Calculated properties

| formula | symmetry | system | theory | remark | result | expt. |
|---|---|---|---|---|---|---|
| CaV2O6 | C2/m | - | r2SCAN meta-GGA | - | D_calc 3.10 g/cc; energy above the lowest-energy combination of other phases -11 meV atom⁻¹; crystal binding energy relative to isolated atoms 5.98 eV/atom | - |
| Nb5MoC6 | Pmma, No. 51 | - | r2SCAN meta-GGA | - | bulk elastic modulus 316 GPa | - |
| KW4N6 | P-6m2, No. 187 | - | r2SCAN meta-GGA | - | cell volume per atom 12.7 A^3/atom | - |
| MgBAsO5 | P21/c | - | r2SCAN meta-GGA | - | high-frequency dielectric constant ε∞ (r2SCAN) 3.46 | - |
| molybdenite (MoS2) | P63/mmc, No. 194 | - | vdW-DF-cx | - | computed band gap 0.84 eV | - |
| Nb4N5 | I-4m2, No. 119 | - | r2SCAN meta-GGA | - | D_calc 7.73 g/cc; energy above the lowest-energy combination of other phases 50 meV atom⁻¹; N(EF) 0.16 per eV per atom | - |
| B3 MgTe | - | (110) facet | r2SCAN meta-GGA | - | surface energy 0.38 J/m² | - |
| LaTaNi2Si2 | P-6m2, No. 187 | - | r2SCAN meta-GGA | - | cell volume per atom 16.8 A^3/atom | - |
| Al2Te3 | Cmc21, No. 36 | - | HSE06 hybrid DFT | - | computed band gap 2.38 eV | Al2Te3 (phase not stated): band gap 2.4 eV |
| B2AsP | P-4m2 | - | HSE06 hybrid DFT | - | computed min. direct gap 1.99 eV; computed electronic band gap Eg with SOC included 1.74 eV; D_calc 4.22 g/cc; energy above the lowest-energy combination of other phases 27 meV atom⁻¹ | - |
| Rh2AlB2 | Cmmm, No. 65 | neutral Al monovacancy, aluminum-rich environment | r2SCAN meta-GGA | - | formation enthalpy 0.89 eV | - |
| Zr3Co4Ge4 | Immm, No. 71 | - | r2SCAN meta-GGA | - | average energy of a set of vacancies 1.91 eV | - |
| Ca2Pd6Si | R-3m, No. 166 | (0001) facet | DFT-LDA | - | WF 4.82 eV | - |
| Co8Ga7Ge5 | P3m1, No. 156 | - | r2SCAN meta-GGA | - | formation energy per atom -0.12 eV/atom | - |
| LiAg3Ge2O6 | P63/mcm, No. 193 | O monovacancy | the study of a defect in HSE06 (with r2SCAN's lattice and size correction) | - | donor level below the CBM (HSE06) 0.66 eV; distance of the deepest anion-vacancy transition level from the closest band edge in HSE06 1.02 eV | - |
| Sr2HfZrO6 | R-3 | - | PBE0 | - | computed min. direct gap 6.33 eV; computed electronic band gap Eg with SOC included 6.25 eV; D_calc 6.52 g/cc | - |
| Fe3Co | P4/mmm, No. 123 | (100) facet, slab: large | r2SCAN meta-GGA | - | DFT-r2SCAN adsorption energy of atomic hydrogen -0.77 eV; DFT-r2SCAN adsorption energy of atomic nitrogen -1.06 eV; hydrogen adsorption energy minus nitrogen adsorption energy with the r2SCAN meta-GGA functional 0.29 eV | - |
| CaTh(PO4)2 | P21, No. 4 | ion: Mn2+, site: Ca | r2SCAN+U, scaled to measurement | - | r²SCAN+U emission energy Eem of Mn²⁺ 2.22 eV | - |
| Tm8C3S6 | P-31m, No. 162 | - | r2SCAN meta-GGA | - | modulus of rigidity (G) 72 GPa; Young's modulus (Y) 173 GPa | - |
| Sc5Ti2Al13 | P4/mmm | - | r2SCAN meta-GGA | the magnetic order is undecided | largest atomic magnetic moment 0.36 Bohr magnetons; saturation magnetization 0.00 T; abs((N_↑ − N_↓)/(N_↑ + N_↓)) at EF 0.00 %; FM stabilisation energy against the most favourable competing order -1 meV per magnetic atom | - |
| Hf4SbN4Te | P-3m1 | - | r2SCAN meta-GGA | - | D_calc 10.34 g/cc; energy above the lowest-energy combination of other phases 42 meV atom⁻¹; crystal binding energy relative to isolated atoms 6.49 eV/atom; N(EF) 0.15 per eV per atom | - |
| CaLuCuS3 | Pnma | - | r2SCAN meta-GGA | - | bulk elastic modulus 66 GPa | - |
| Cu2Sb-type MnAlGe | - | - | r2SCAN meta-GGA | - | bulk elastic modulus 110 GPa | - |
| Sc6WO12 | R-3 | - | r2SCAN meta-GGA | - | cell volume per atom 11.3 A^3/atom | volume 11.64 Å³/atom (diffraction) |
| LaIrIn | P-62m, No. 189 | (11-21) facet | RPBE | - | Ead of C using RPBE 2.68 eV | - |
| PaAl3 | Pm-3m, No. 221 | (100) facet | r2SCAN meta-GGA | - | surface energy 1.58 J/m² | - |
| K2NaInSb2 | Ibam, No. 72 | H in an interstitial position | the study of a defect (r2SCAN, against HSE06's band edges) | - | energy of formation of the defect with the Fermi energy at the gap centre, in the growth limit that favours it 1.39 eV | - |
| GdIn6GaSe20 | P2, No. 3 | - | r2SCAN+rVV10 | - | formation energy per atom -0.54 eV/atom | - |
| Ti3B27O9N25 | P1, No. 1 | - | r2SCAN meta-GGA | - | modulus of rigidity (G) 77 GPa; Young's modulus (Y) 189 GPa | - |
| UV30C30H | R-3, No. 148 | - | r2SCAN meta-GGA | - | modulus of rigidity (G) 179 GPa; Young's modulus (Y) 446 GPa | - |
| PdAl2F8 | C2/m, No. 12 | - | r2SCAN meta-GGA | - | D_calc 3.64 g/cc; energy above the lowest-energy combination of other phases 48 meV atom⁻¹; crystal binding energy relative to isolated atoms 4.82 eV/atom | - |
| Co2NiPt3 | C2/m, No. 12 | - | r2SCAN meta-GGA | - | cell volume per atom 13.4 A^3/atom | - |